According to r2SCAN+SOC, Mg1 Sn1 Zr2 in I4/mmm has a volume of 21.7 Å³ per atom.
As measured, unstrained AlSb (F-43m) has a volume of 28.86 Å³/atom (diffraction). According to PET-OMAD-S (machine-learned potential), wurtzite AlSb in P63mc (+0.75% biaxial strain in the (0001) plane) has a volume of 29.4 Å³ per atom.
At the MACE-MPA-0 (machine-learned potential) level, Al6 As4 In1 Sb3 in C2/m shows a volume of 21.4 Å³ per atom.
According to hybrid DFT (HSE06), Al1 Fe2 in I4/mcm has a volume of 13.6 Å³ per atom.
At the DFT (r2SCAN) level, K4SSe in P4/mmm shows a volume of 35.8 Å³ per atom.
At the DFT (PBEsol) level, Br5 Cs2 I1 Ti1 in I4mm (-0.5% biaxial strain in the (110) plane) shows a volume of 34.6 Å³ per atom.
According to optB86b-vdW, Mo2 Ni1 Ru1 in Pmm2 has a volume of 13.8 Å³ per atom.
Measurements on Al1 Lu2 Si2 (Immm) find a volume of 19.07 Å³/atom (diffraction). At the DFT (PBEsol) level, Al1 Lu2 Si2 in Immm shows a volume of 18.5 Å³ per atom.
According to optPBE-vdW, LaO in Fddd has a volume of 25.3 Å³ per atom.
According to DFT (PBEsol), Cu2 Pt1 in P-3m1 has a volume of 12.8 Å³ per atom.
In experiments on SiSe2 (Ibam), the volume is 28.28 Å³/atom (diffraction). According to r2SCAN+rVV10, SiSe2 in Pa-3 has a volume of 19.3 Å³ per atom.
At the hybrid DFT (HSE06) level, C2 Ta1 V2 in C2/c shows a volume of 10.9 Å³ per atom.
As measured, In (I4/mmm) has a volume of 26.14 Å³/atom (diffraction). According to WC, In in R-3m has a volume of 25.8 Å³ per atom.
At the SG4 level, Au1 In1 Mg2 Se4 in Cm shows a volume of 26.2 Å³ per atom.
At the PBE0 level, Bi1 I1 Li2 O6 in Fm-3m shows a volume of 13.9 Å³ per atom.
According to DFT-LDA, Pt4GeSi in P4/mmm has a volume of 15.7 Å³ per atom.